Simulation summary

Q: What does DFT-r2SCAN give for ordered Sc0.75In0.25N (Pm-3m)?
A: The bulk elastic modulus is 206 GPa.

Q: What does r²SCAN+rVV10 give for ClF7Ge2Sn2 (C2)?
A: The formation energy is -2.17 eV atom⁻¹.

Q: What does r²SCANh give for K3LaIrO6 (R-3c)?
A: The formation energy is -1.84 eV atom⁻¹.

Q: What does DFT-r2SCAN give for Ca3O6Te (R3)?
A: The computed band gap is 4.21 eV.

Task: estimate the DFT-r2SCAN result for a CGe3La2Th3(11-22) slab (P63/mcm).
Answer: surface energy 1.08 J m⁻²

Q: What does DFT-r2SCAN give for NiP4Si3 (I-42m)?
A: The V/N is 17.3 Å³ per atom.
When NiP4Si3 (I-42m) is measured, the volume is 17.22 Å³/atom (diffraction).

Q: What does DFT-r2SCAN give for CrFePt2 (I4/mmm)?
A: The maximum atomic magnetic moment μ_max is 3.33 Bohr magnetons, the saturation magnetization is 0.06 T, the magnitude of the spin polarisation P at the Fermi energy is 67 % and the lowest energy among non-FM spin configurations, referenced to FM is -275 meV per magnetic atom.

Task: estimate the DFT-r2SCAN result for an AlNi5Si(101) slab (P4/mmm).
Answer: workfunction 4.43 eV